2H-MoSe2: calculated and measured properties

### Density
| source | value | notes |
|---|---|---|
| rev-vdW-DF2 | 6.85 g/cm³ | calculated |
| vdW-DF3-opt2 | 6.82 g/cm³ | calculated |
| optB86b-vdW | 6.85 g/cm³ | calculated |
| r2SCAN+rVV10 | 6.81 g/cm³ | calculated |
| DFT-r2SCAN | 6.47 g/cm³ | calculated |
| r2SCAN+D4 | 6.68 g/cm³ | calculated |
| measured | 6.9 g/cm³ | 2H |

### C11
| source | value | notes |
|---|---|---|
| PBE+U | 139 GPa | calculated |
| rev-vdW-DF2 | 177 GPa | calculated |
| DFT (LDA) | 196 GPa | calculated |
| DFT-r2SCAN | 172 GPa | calculated |
| r2SCANh | 181 GPa | calculated |
| PBE0 | 175 GPa | calculated |
| optB88-vdW | 168 GPa | calculated |
| DFT-PBE | 144 GPa | calculated |
| BEEF-vdW | 152 GPa | calculated |
| DFT-PBEsol | 182 GPa | calculated |
| r2SCAN+rVV10 | 185 GPa | calculated |
| optB86b-vdW | 177 GPa | calculated |
| vdW-DF2 | 134 GPa | calculated |
| revTPSS | 179 GPa | calculated |
| measured | 191 GPa | single crystal, micro-Brillouin light scattering |

### Formation energy
| source | value | notes |
|---|---|---|
| OFR2 | -0.735 eV/atom | calculated |
| r2SCAN-L | -0.726 eV/atom | calculated |
| PBE+D3 | -0.679 eV/atom | calculated |
| DFT-r2SCAN | -0.752 eV/atom | calculated |
| r2SCAN+D4 | -0.758 eV/atom | calculated |
| DFT-PBEsol | -0.72 eV/atom | calculated |
| r2SCAN+rVV10 | -0.755 eV/atom | calculated |
| optB86b-vdW | -0.683 eV/atom | calculated |
| DFT-HSE06 | -0.758 eV/atom | calculated |
| BEEF-vdW | -0.629 eV/atom | calculated |
| HSEsol | -0.798 eV/atom | calculated |
| PBE0 | -0.765 eV/atom | calculated |
| DFT-PBE | -0.684 eV/atom | calculated |
| DFT (LDA) | -0.729 eV/atom | calculated |
| measured | -234.2 kJ/mol, or -0.8091 eV/atom | formation enthalpy, powder, 298.15 K, fluorine-combustion calorimetry |
| measured | -234.4 kJ/mol, or -0.8098 eV/atom | formation enthalpy, 298 K, fluorine combustion calorimetry |